At the harmonic transition-state theory on rev-vdW-DF2 level, the elementary step Mo(NH)Cl* → MoCl* + NH* on the Mo/N termination of β-Mo2N(001) (remark: this method missed its lab check on barriers) shows a log10 of the forward rate constant in s⁻¹ (200 °C) of -0.6, a log10 of the forward rate constant in s⁻¹ (300 °C) of 1.9, a log10 of the forward rate constant in s⁻¹ (400 °C) of 3.6 and a log10 of the backward rate constant in s⁻¹ (300 °C, per site at unit coverages) of 5.9. According to r²SCAN+rVV10, a surface Al atom (bonded to 6 Ni and 4 Al, and to Ni of the adsorbate; level with the adsorbate-free surface's top heavy atom) beside reacted Ni(CO)4 (split into C3NiO3 (on Al and Ni) and CO (on Ni)) on clean NiAl(110) slab (coverage = 1.08/nm2) (remark: other products may be lower) has a shortest bond length Al-Ni of 2.48 Å, a longest bond length Al-Ni of 2.63 Å, a shortest bond length Al-Al of 2.81 Å, a longest bond length Al-Al of 3.01 Å and a bond length Al-Ni (to the adsorbate) of 2.51 Å. According to r2SCAN meta-GGA, interstitial H in amorphous In-Ga-Zn oxide (In:Ga:Zn = 4:1:1) (charge -1, as a hydroxyl whose O is bonded to In at 2.18 Å, In at 2.18 Å, In at 2.27 Å, with the next O 2.63 Å from H) (remark: a learned potential made the glass; this method's wavenumbers just missed their lab check) has a harmonic O-H stretch wavenumber of 3383 cm-1, a O-H bond length of 0.980 Å and a Bader charge of H of 0.54 e. At the rev-vdW-DF2 level, AlH2(acac)/Cu(111) (acac: acetylacetonate) (remark: some starts fell apart, so it may be short-lived) shows a shortest bond from adsorbate Al to surface Cu of 2.40 Å, a shortest bond from adsorbate H to surface Cu of 1.71 Å, a longest C-C bond length within the adsorbate of 1.49 Å, a Al-O bond length within the adsorbate of 1.82 Å, a C-O bond length within the adsorbate of 1.30 Å and a longest Al-H bond length within the adsorbate of 2.00 Å. According to HSE06 on r²SCAN geometries, BN in F-43m (in shear on (111) along [1-10], other stresses relaxed) (remark: on a coarse k-mesh that may miss the band edges) has a band gap (at r2SCAN's highest stress) of 2.12 eV. According to transition-state theory on r²SCAN+rVV10, Mo(CO)6 adsorbed on a full inhibitor layer of 2,2,6,6-tetramethyl-3,5-heptanedione (enol) (bound by Hthd → C11H19O2* + ½ H2; 1.3 per nm²) on bare W(110) surface (supercell area of 1.48 nm²) (remark: not checked against measurements; it binds more strongly between the inhibitors; its electronic state is in doubt; with estimated vibrations) has a Arrhenius activation energy of molecular desorption (250 °C) of 0.42 eV, a log10 of the prefactor of molecular desorption in s⁻¹ (250 °C) of 16.4, a log10 of the rate constant of molecular desorption in s⁻¹ (150 °C) of 11.4, a log10 of the rate constant of molecular desorption in s⁻¹ (250 °C) of 12.4 and a log10 of the rate constant of molecular desorption in s⁻¹ (350 °C) of 13.0. According to rev-vdW-DF2, GaMe3-adsorbed clean Ti(0001) slab (adsorbed as the whole molecule, 0.84 per square nanometre) (remark: the program warned about an electronic state; at best metastable, as a reacted form is lower in r2SCAN+rVV10) has a shortest bond from adsorbate C to surface Ti of 2.09 Å. According to ωB97M-V//ωB97X-D3(BJ), the gas-phase dissociation nPrSH⁺ → C2H5 + CH2SH⁺ (parent molecule: 1-propanethiol) (remark: not checked against measurements) has a dissociation energy at 0 K of 1.91 eV. At the optB88-vdW//rev-vdW-DF2 level, Rh(EtCp)(chd) adsorbed on Rh(111) (chd: 1,3-cyclohexadiene) (remark: the same calculation in rev-vdW-DF2 missed its lab check) shows an adsorption energy (negative if bound) of -1.52 eV and a formation energy (against Rh(s), CH4(g) and H2(g)) of 12.20 eV. At the HSE06 hybrid DFT level, oxygen vacancy near the a-HfO2/a-In3GaZn2O8 interface (distance from interface 1 into the amorphous HfO2: 2.0 Å) (remark: one site in one model; shallow levels aren't counted; a lower structure may be missing) shows a stable charge across the gap of amorphous In3GaZn2O8 of 2 e. According to r²SCAN+rVV10, wurtzite GaN with 50% Gd on the cation sublattice (fully relaxed Ga24Gd24N48 supercell, one special quasi-random structure) has a mean Born effective charge of Ga (perpendicular to c) of 2.74 e, a mean Born effective charge of Ga (along c) of 2.81 e, a mean Born effective charge of Gd (perpendicular to c) of 3.20 e, a mean Born effective charge of Gd (along c) of 3.53 e, a mean Born effective charge of N (perpendicular to c) of -2.97 e and a mean Born effective charge of N (along c) of -3.17 e. According to r2SCAN meta-GGA, an O atom (bonded to 3 In and 1 Ga; 3.61 Å from the defect) at interstitial H (charge -1; as H on metal; nearest metals Ga at 1.6 Å, In at 1.8 Å, Ga at 3.3 Å, In at 3.3 Å and In at 3.5 Å) in amorphous In-Ga oxide (In:Ga = 1:1) (remark: such values missed their lab check; a learned potential made the glass; usually not the lowest form at this charge; includes a lasting rearrangement of the glass) has a quadrupole coupling C_Q of ¹⁷O of 3.40 MHz and a field-gradient asymmetry η of 0.36. According to transition-state theory on RPBE//r²SCAN+rVV10, the etch step *RuO2Cl + *Cl → RuO2Cl2(g) (the Ru is an adatom, and takes Cl from the terrace) on Ru(0001) with 4.0 Cl per nm² on its terrace (1.01 nm² cell) (remark: not checked against measurements; a higher saddle may lie on the way; the products lie above the transition state) has a log10 of the rate constant of crossing the barrier in s⁻¹ (25 °C) of 2.0, a log10 of the rate constant of crossing the barrier in s⁻¹ (250 °C) of 6.7 and a log10 of the rate constant of crossing the barrier in s⁻¹ (600 °C) of 9.3. As measured, CaNi2Zn3 (P6/mmm) has a = 8.981, c = 4.066 Å (single crystal, 298 K, single-crystal X-ray diffraction). At the r2SCAN meta-GGA level, CaNi2Zn3 in P6/mmm shows a lattice constant a of 8.893 Å and a lattice constant c of 4.041 Å. At the r²SCAN ΔSCF on r²SCAN+rVV10 geometries level, a Cl atom (bonded to Cu of the surface) of reacted HCl (split into Cl (on Cu) and H (on O)) on clean Cu2O(111) slab (coverage = 0.81/nm2) (remark: not checked against measurements; another termination may be more stable; the surface is metastable, as it has a lower form; includes a rearrangement of the slab; other products may be lower) shows a core-level Cl 2p3/2 binding-energy shift (relative to Cl bonded to H in gaseous HCl) of -4.33 eV, an initial-state part of the Cl 2p3/2 shift (relative to Cl bonded to H in gaseous HCl) of -1.00 eV and a final-state (screening) part of the Cl 2p3/2 shift (relative to Cl bonded to H in gaseous HCl) of -3.33 eV. According to r²SCAN+rVV10, o-HfO2 (Pca2₁, polar) with 1.56% of O sites vacant and uncompensated (mechanically free, Hf32O63 cell, lowest of the unconstrained pathways found for reversing the polarization of 32 formula units) has a volume per cation site (at the transition state) of 32.79 Å³ and a calculated band gap (at the transition state) of 2.06 eV. At the RPBE level, interstitial F in Ni in Fm-3m (in the lowest form on its migration path) (remark: this method missed its lab check) shows an isotropic principal value of the elastic dipole (positive if it expands the crystal) of 18.4 eV. According to r2SCAN meta-GGA, C(Al) in CuAu-ordered Ga0.5Al0.5As (ordered alloy) has a Bader charge of the C atom (defect charge +1) of -0.82 e, a Bader charge of the C atom (defect charge 0) of -0.70 e and a Bader charge of the C atom (defect charge -1) of -0.92 e. At the HSE06 ΔSCF on r²SCAN+rVV10 geometries level, a surface O atom (bonded to H and Si, and to Hf of the adsorbate; donating an H bond to O; level with the adsorbate-free surface's top heavy atom) beside intact adsorbed HfI4 on Si(100)-(2×1) with every dimer capped by one OH and one H, the OH groups aligned on one side of the row (coverage = 0.85/nm2) (remark: its lab check passed, but had no case like this) shows a core-level O 1s binding energy (from the vacuum level of the adsorbate-free surface, calibrated to one measured line) of 537.42 eV. According to r²SCAN with HSE06 band edges, Sb on B's site in Al7BN8 in Cm (an ordered alloy) (remark: a charge may not be stable) has a zero phonon line (hole capture at charge +1) of 2.69 eV, a relaxation energy (hole capture at charge +1) of 0.95 eV, a mean phonon energy (hole capture at charge +1) of 77 meV, a lower bound on the Huang Rhys factor (hole capture at charge +1) of 12.3, a classical barrier to nonradiative capture (hole capture at charge +1) of 0.80 eV and an emission width at 300 K (hole capture at charge +1) of 0.67 eV. According to HSE06 on r²SCAN geometries, a Zn atom (bonded to 5 O; 3.21 Å from the defect) at an O vacancy (charge +2; the missing O was bonded to 2 Ga and 1 Zn; nearest metals Ga at 1.9 Å, Zn at 1.9 Å, Ga at 2.0 Å, Zn at 3.2 Å and Zn at 3.3 Å) in non-crystalline InGaZnO4 formed by cooling at 3 kelvin per picosecond (remark: such values missed their lab check; a learned potential made the glass) has a quadrupole coupling C_Q of ⁶⁷Zn of 19.2 MHz. At the r²SCAN+rVV10 level, MoCl5 adsorbed on a full inhibitor layer of 1,2,4-triazole (bound by triazole → C2H2N3* + ½ H2; 5.6 per nm²), less one molecule per cell, on TiN (100), bare (supercell area of 1.78 nm²) (remark: not checked against measurements) shows a molecular adsorption energy (negative if bound) of -1.52 eV. At the r²SCAN on HSE06 geometries level, Co(Si) in 4H-SiC (4H polytype, charge -2, spin 3/2, on the hexagonal site of Si, about C3v symmetry, nucleus: C with 3 Si at 1.82 to 1.83 Å and 1 Co at 2.02 Å, 2.02 Å from the atom with the most spin, mean of 3 alike) shows a net spin on the atom (in its Voronoi cell) of 0.083 electrons. At the HISS level, Si(i) in β-Si3N4 (total magnetization (μB): 1 for q = +1, 0 for q = 0) (remark: the spin is unsure; such values missed their lab check) shows an emission width at 0 K (electron capture at charge +1) of 0.41 eV and an emission width at 0 K (hole capture at charge 0) of 0.51 eV.